Calculated properties

[PBE] AlTaO4 (P-4m2) (remark: doubtful): hole mass (harmonic mean over directions) = 1.019 m_e
[PBE] wolframite-type ScTaO4, under uniaxial strain of -1% in the [100] direction: longest distance from Sc to its first shell of neighbours = 2.187 Å, mean transverse strain = 0.386 %
[PBE] ordered In0.5Al0.5Bi (P3m1), at the lattice parameters of InAlSb2: mean distance to the nearest neighbour = 2.746 Å, mean distance from the Bi site to its 4 nearest neighbours = 2.786 Å
[PBE] LiAlO2 (R3m): volume = 9.0 Å³/atom; vs measured: LiAlO2 (P41212): volume = 10.52 Å³/atom (diffraction)
[PBE] ScCo3P2 (P6/mmm), [1-100]–[0001] shear strain: +2.4%: mean distance to the nearest neighbour = 2.334 Å, shortest distance from Sc to its first shell of neighbours = 2.893 Å, longest distance from Sc to its first shell of neighbours = 3.429 Å
[PW91] SnSi2 (I4/mmm): density of states within about 0.2 eV of the Fermi level = 0.469 states/eV per atom, mean Fermi velocity = 11.75 10⁵ m/s
[HSE06] SrAl2SnO6 (R32): calculated smallest direct gap = 2.154 eV
[PBE] Na2NiCoAs2 (P-4m2): energy of formation = -0.34 eV/atom
[HSE06@PBE] ordered In0.75Ga0.25Te0.5Se0.5 (P3m1), ε_biax = +2.4% in the (0001) plane, all other strains zero (remark: doubtful: a single step from semilocal orbitals may not be sound here): calculated smallest direct gap = 0.434 eV
[HSE06@PBE] gamma-Ge3N4 (Fd-3m): calculated band gap = 3.35 eV
[LAK] Pb2GeSiO8 (P-4m2): calculated smallest direct gap = 1.186 eV
[LDA] Pb2TiSnO6 (P4mm): lattice constant a = 5.578 Å, lattice constant c = 4.111 Å, density = 8.788 g/cm³, mean distance to the nearest neighbour = 2.036 Å
[MACE-MPA-0 (machine-learned potential)] CuRh2P2I2 (F-43m): shear modulus (Hill average) = 8.69 GPa, Young's modulus (Hill average) = 24.65 GPa, elastic constant C11 = 61.96 GPa, elastic constant C12 = 44.87 GPa, elastic constant C44 = 8.78 GPa
[rev-vdW-DF2] ordered GeS0.5Se0.25Te0.25 (Pm), +2% (001) biaxial strain: volume = 24.2 Å³/atom
[PBE+D3] CsCu2Br3 (Cmcm), under uniaxial strain of +1% in the [010] direction: mean electron mass = 0.33 m_e
[RPBE] Ba2LaRuO6 (R-3), at 5 gigapascals: largest spin moment on one atom = 1.929 μB; vs measured: Ba2LaRuO6 (P-1) at ambient pressure: ordered moment = 1.96 μB (powder, for Ru, neutron diffraction)
[LDA] alpha-cristobalite GeO2 (P41212): calculated band gap = 3.63 eV; vs measured: GeO2 (rutile, P42/mnm): band gap = 4.6 eV
[r2SCAN] Ta3W2C5 (I4/mmm), -1.6% biaxial strain in the (001) plane: density of states within about 0.2 eV of the Fermi level = 0.307 states/eV per atom
[PBEsol] Sr2RuNbO6 (I4/m): lattice constant a = 5.577 Å, lattice constant c = 7.947 Å, density = 6.250 g/cm³, mean distance to the nearest neighbour = 2.111 Å, shortest distance from Ru to its first shell of neighbours = 1.996 Å, longest distance from Ru to its first shell of neighbours = 1.998 Å
[PBE] tetragonal zircon BiVO4 (I41/amd), +2.4% uniaxial strain along [110]: mean electron mass = 1.27 m_e
[PBEsol] Ti3PtSi4 (Pm): energy of formation = -0.66 eV/atom
[PBE] Zr4AlCd (P-6m2) (remark: doubtful: it includes the strain energy of another functional's geometry): energy of formation = -0.19 eV/atom
[PBE] ordered In0.75Ga0.25Sb (Cm), -1% (001) biaxial strain: longest distance from Sb to its first shell of neighbours = 2.894 Å, strain normal to the (001) plane = 0.881 %
[SCAN] CaGa2 (Fd-3m): energy of formation = -0.51 eV/atom; vs measured: CaGa2 (P63/mmc): formation enthalpy = -0.402 eV per atom (give or take 0.05, at 298 K, by liquid-gallium solution calorimetry)